Simulation summary

When TaW3CN3 (#156) is calculated with GGA-PBEsol (remark: without LO-TO splitting), the highest-frequency Γ mode without LO–TO splitting is 793 1/cm.
We ran GGA-PBEsol on Sr2Pd (Fm-3m) (remark: without LO-TO splitting) and found that its highest-frequency Γ mode without LO–TO splitting is 130 1/cm.
We ran PET-OMat-S (machine-learned potential) on ZnMn4S2Te3 (#160) (remark: without LO-TO splitting) and found that its highest-frequency Γ mode without LO–TO splitting is 289 1/cm.
When ScZrSnN (P63mc) is calculated with GGA-PBEsol (remark: without LO-TO splitting), the highest-frequency Γ mode without LO–TO splitting is 509 1/cm.
When SrZn2O3 (Immm) is calculated with MACE-MPA-0 (machine-learned potential) (remark: without LO-TO splitting), the highest-frequency Γ mode without LO–TO splitting is 515 1/cm.
We ran HSE on Mg2Zn3SSe4 (#160) (-1.6% biaxial strain in the (10-10) plane) (remark: without LO-TO splitting) and found that its highest-frequency Γ mode without LO–TO splitting is 344 1/cm.
We ran HSE on Zr2AuAg (Cmmm) (on the lattice of Zr2AuZn) (remark: without LO-TO splitting) and found that its highest-frequency Γ mode without LO–TO splitting is 232 1/cm.
When DyPtSi3 (#107) is calculated with MACE-MPA-0 (machine-learned potential) (remark: without LO-TO splitting), the highest-frequency Γ mode without LO–TO splitting is 379 1/cm.
When ScIn4GaN6 (C2/m) is calculated with GGA-PBEsol (remark: without LO-TO splitting), the highest-frequency Γ mode without LO–TO splitting is 593 1/cm.
When RbCdInF6 (#149) is calculated with r²SCAN (remark: without LO-TO splitting), the highest-frequency Γ mode without LO–TO splitting is 473 1/cm.
We ran HSE on Sc2HfAg (P4/mmm) (remark: without LO-TO splitting) and found that its highest-frequency Γ mode without LO–TO splitting is 170 1/cm.
When AuBC4N4 (P-43m) is calculated with PET-OMAD-S (machine-learned potential) (remark: without LO-TO splitting), the highest-frequency Γ mode without LO–TO splitting is 2271 1/cm.
When NbAu2 (P6/mmm) is calculated with PET-OMAD-S (machine-learned potential) (remark: without LO-TO splitting), the highest-frequency Γ mode without LO–TO splitting is 177 1/cm.
When SeAt (P-1) is calculated with LDA (remark: doubtful: it relaxed to a cell whose proportions differ from the given one's by over 8%; without LO-TO splitting), the highest-frequency Γ mode without LO–TO splitting is 223 1/cm.
When CaMg2PAs (#156) is calculated with PET-OMAD-S (machine-learned potential) (remark: without LO-TO splitting), the highest-frequency Γ mode without LO–TO splitting is 306 1/cm.
We ran PET-OMat-S (machine-learned potential) on HP3-SiS2 (-0.8% biaxial strain in the (001) plane) (remark: without LO-TO splitting) and found that its highest-frequency Γ mode without LO–TO splitting is 528 1/cm. Experiment gives unstrained SiS2 (bulk chain structure of edge-sharing tetrahedra, Ibam) a highest zone-centre phonon of 630 cm⁻¹ (Raman).
When SrNiSi (#129) (-0.5% biaxial strain in the (001) plane) is calculated with HSE (remark: without LO-TO splitting), the highest-frequency Γ mode without LO–TO splitting is 356 1/cm.
We ran HSE on NbTaMo4 (#65) (remark: without LO-TO splitting) and found that its highest-frequency Γ mode without LO–TO splitting is 290 1/cm.
When In2B2NSb3 (#156) is calculated with PET-OMAD-S (machine-learned potential) (remark: without LO-TO splitting), the highest-frequency Γ mode without LO–TO splitting is 585 1/cm.
We ran PET-OMat-S (machine-learned potential) on Ba2PdSe (#166) (remark: without LO-TO splitting) and found that its highest-frequency Γ mode without LO–TO splitting is 115 1/cm.
We ran HSE on InAl4NAs4 (Imm2) (remark: without LO-TO splitting) and found that its highest-frequency Γ mode without LO–TO splitting is 483 1/cm.
We ran GGA-PBEsol on Mg2Si (Fm-3m) (-3.6% uniaxial strain along [001]) (remark: without LO-TO splitting) and found that its highest-frequency Γ mode without LO–TO splitting is 294 1/cm. Experimentally, unstrained Mg2Si (Fm-3m) has a highest zone-centre phonon of 267 cm⁻¹ (at 300 K).
We ran LDA on Ba2AlTaO6 (#225) (remark: without LO-TO splitting) and found that its highest-frequency Γ mode without LO–TO splitting is 799 1/cm.
When Cs2TiCl4Br2 (#12) is calculated with PET-OMAD-S (machine-learned potential) (remark: without LO-TO splitting), the highest-frequency Γ mode without LO–TO splitting is 321 1/cm.
When Ga6N2P3As (#156) is calculated with r²SCAN (remark: without LO-TO splitting), the highest-frequency Γ mode without LO–TO splitting is 630 1/cm.
When Lu2FeZnO6 (R-3) is calculated with MACE-MPA-0 (machine-learned potential) (remark: without LO-TO splitting), the highest-frequency Γ mode without LO–TO splitting is 503 1/cm.
When VIr2Ni2 (#12) is calculated with PET-OMat-S (machine-learned potential) (remark: without LO-TO splitting), the highest-frequency Γ mode without LO–TO splitting is 226 1/cm.
When Hf2Ge (I4/mcm) (+1% uniaxial strain along [110]) is calculated with GGA-PBEsol (remark: without LO-TO splitting), the highest-frequency Γ mode without LO–TO splitting is 258 1/cm.
We ran r²SCAN on Ag3AuSe2 (#155) (-1% uniaxial strain along [11-20]) (remark: without LO-TO splitting) and found that its highest-frequency Γ mode without LO–TO splitting is 202 1/cm.
We ran r²SCAN on Nb2O5 (#12) (+1.6% uniaxial strain along [100]) (remark: without LO-TO splitting) and found that its highest-frequency Γ mode without LO–TO splitting is 967 1/cm. Experimentally, unstrained Nb2O5 (N, C2/m) has a highest zone-centre phonon of 995 cm⁻¹ (298 K).
When RbNaTeI6 (P312) is calculated with r²SCAN (remark: without LO-TO splitting), the highest-frequency Γ mode without LO–TO splitting is 166 1/cm.
We ran GGA-PBEsol on SrCaPb2O6 (Pmc21) (remark: without LO-TO splitting) and found that its highest-frequency Γ mode without LO–TO splitting is 576 1/cm.